Formula & Symmetry & Case & expt. & Functional & Remark & Vacuum work function [eV] \\
\hline
TiMo & Cmmm & (100) surface, 6.3 Å film & - & optB86b-vdW & - & 3.87 \\
TiS2 & P-3m1 & sheet, 3 layers & - & PBE+D3(BJ) & - & 5.84 \\
TiSi & Cmmm & (010) surface, 10.3 Å film & - & DFT (LDA) & - & 3.89 \\
L11 PtAg & R-3m & (10-10) surface, 6.5 Å film & - & DFT-PBE & - & 4.99 \\
(001) InTe surface & Fm-3m, cubic & 12.6 Å thick film & - & revPBE & - & 4.31 \\
(010) FeCo surface & P2$_1$/m, monoclinic & 8.0 Å thick film & - & DFT-PBE & - & 4.85 \\
TiPdSi2 & Pmn21 & (010) surface, 11.8 Å film & - & PW91 & - & 4.59 \\
CoNiSi4 & Pmmn & (100) surface, 5.6 Å film & - & DFT-r2SCAN & - & 5.00 \\
(110) rock-salt HfC surface & - & 4.8 Å thick film & HfC (Fm-3m): work function 3.4 eV & DFT (LDA) & - & 3.95 \\
Ta & - & (111)-cut slab, approximately 10 Å thick, with Fe on the outermost Ta sites & - & DFT-PBEsol & - & 4.30 \\
(001) rock-salt ScSb surface & - & 8.8 Å thick film & - & DFT-PBE & - & 4.15 \\
(11-20) MoHfCN surface & P3m1, trigonal & 8.9 Å thick film & - & DFT (LDA) & - & 3.90 \\
PtPd5Si3 & Amm2 & (010) surface, 5.6 Å film & - & DFT-PBEsol & - & 4.79 \\
(001) PdTe$_2$ surface & Pa-3, cubic & 16.9 Å thick film & - & DFT-PBEsol & doubtful: the k-mesh, or the interpolation on it, may be too coarse & 4.75 \\
(110) body-centered cubic V surface & - & 10.5 Å thick film & V (Im-3m): work function 4.12 eV (thermionic) & DFT-PBE & - & 4.77 \\
IrCo3Ni2 & P-3m1 & (10-10) surface, 6.6 Å film & - & DFT-PBEsol & - & 4.88 \\
Fe3Co3NiPd2 & P31m & (10-10) surface, 3.8 Å film & - & DFT-PBEsol & - & 4.63 \\
CrB-type SrSi & Cmcm & (001) surface, 12.2 Å film & - & DFT-PBE & - & 2.85 \\
CeCu₂Ge₂ & #139 & (100) surface plane, 6.2 Å film & - & DFT-PBEsol & - & 4.01 \\
(11-20) Ni$_2$Ge surface & P6$_3$/mmc, hexagonal & 6.0 Å thick film & - & DFT-PBE & - & 4.80 \\
(110) Cr$_2$Nb$_2$CN surface & P4mm, tetragonal & 4.3 Å thick film & - & DFT-PBEsol & doubtful & 4.08 \\
Li2AgCd & - & (100) film, about 11 Å thick ({110} on the underlying cubic axes) & - & DFT-PBE & - & 3.45 \\
(100) Hf$_3$Si$_2$ surface & P4/mbm, tetragonal & 10.5 Å thick film & - & DFT-r2SCAN & - & 3.84 \\
NiFe$_3$I$_4$Br$_4$ & - & 2D sheet & - & DFT-PBEsol & doubtful & 4.87 \\
(110) TiZrN$_2$ surface & P4/mmm, tetragonal & 4.4 Å thick film & - & DFT-PBEsol & - & 2.56 \\
(111) fcc Au surface & - & 7.1 Å thick film & work function 5.31 eV ((111) face) & DFT-PBEsol & doubtful & 5.37 \\
NaTl-type LiZn & Fd-3m & (111) surface, 7.1 Å film & - & DFT-r2SCAN & - & 2.89 \\
(0001) trigonal Te surface & - & 8.0 Å thick film & Te (A8, P3121): work function 4.76 eV (photoelectric) & PBE+D3(BJ) & - & 5.07 \\
GaFe$_3$ & - & (111)-cut slab, approximately 8 Å thick, with Pt on the outermost Fe sites & - & r2SCAN+rVV10 & - & 4.89 \\
(110) MoWN surface & Imma, orthorhombic & 7.4 Å thick film & - & DFT-PBEsol & - & 4.39 \\
(11-20) CSi$_3$ surface & R3m, rhombohedral & 9.9 Å thick film & - & DFT (LDA) & - & 4.88 \\
(100) C54 TiGe$_2$ surface & Fddd, orthorhombic & 11.2 Å thick film & - & DFT-r2SCAN & - & 4.19 \\